Computed values

Ta5Pt3Si8 in Pm; PET-OMAD-S (machine-learned potential); lowest Γ-point phonon frequency excluding acoustic modes (imaginary reported as negative) 52.19 cm⁻¹
rhombohedral Ti2NiCuO6 in R3; PBE; D_calc 5.042 g/cm³; mean nearest-neighbour distance 1.921 Å; unit cell dimension a 5.081 Å; c 13.87 Å; average nearest-neighbor distance at the 6-coordinate Cu site 2.116 Å
monoclinic GeWO5 in Pm; r2SCAN; volume 11 Å³/atom
NbC in F-43m; PBEsol; volume 14 Å³/atom; vs lab value: NbC (Fm-3m): volume = 11.16 Å³/atom (diffraction)
rhombohedral ordered Mg0.5Zn0.5O in R3m, +1.6% biaxial strain in the (0001) plane, other dimensions held; PBEsol; lowest Γ-point phonon frequency excluding acoustic modes (imaginary reported as negative) 121.2 cm⁻¹; mean high-frequency relative permittivity 3.937
trigonal ordered AgCl0.25I0.75 in P3m1, -1% uniaxial strain along [11-20]; PBE+D3(BJ); volume 29 Å³/atom
galena (PbS); PBEsol (remark: without LO-TO splitting); maximum zone-center phonon frequency (no LO-TO splitting) 74 cm⁻¹; vs lab value: highest zone-centre phonon = 65 cm⁻¹ (at 300 K)
monoclinic Ge2Sb2Se5 in Cm, +1.6% biaxial strain in the (010) plane; LDA (remark: doubtful: the gap is so narrow that the bands may be crossed or inverted); calculated VBM–CBM gap 0.1 eV
orthorhombic TaTiO4 in Pmn2_1; PBE; unit cell dimension a 3.012 Å; b-axis length 9.578 Å; c 4.770 Å; D_calc 7.066 g/cm³; mean nearest-neighbour distance 1.978 Å; d_min(O–first shell) 1.938 Å
tetragonal HgF2 in P4_2/mnm; HSE06@PBE; calculated VBM–CBM gap 3.2 eV
trigonal Sc2Ge2Te5 in P-3m1, -3% uniaxial strain along [1-100]; B3LYP; calculated VBM–CBM gap 1.3 eV
AgNiCuAl in P4mm; LAK (remark: doubtful); mean carrier speed at the Fermi energy 6.647 10⁵ m/s